Formula, Space group, Theory, Result, experimental value
ThAl4C4, I4/m, derived from the RPA on the volume (on r²SCAN's orbitals), mass of Th per volume by the RPA 3.39 g/cm³, -
smithsonite (ZnCO₃), -, r²SCAN+rVV10, bulk modulus 142 GPa, bulk modulus 124 GPa (compression equation of state)
Sr3BiN, Pm-3m, r2SCAN meta-GGA, density 5.66 g/cm³; energy above competing phases -167 meV/atom; cohesive energy 3.56 eV/atom, -
Cu₂ZrSn intermetallic, "P6₃/mmc, hexagonal", r2SCAN meta-GGA, net moment 0.0 μB per atom, -